DFT results

We ran PET-OMAD-S (machine-learned potential) on wurtzite CdO and found that its mean atomic volume is 16.2 A^3/atom. As measured, CdO (Fm-3m) has a volume of 12.95 Å³/atom (diffraction).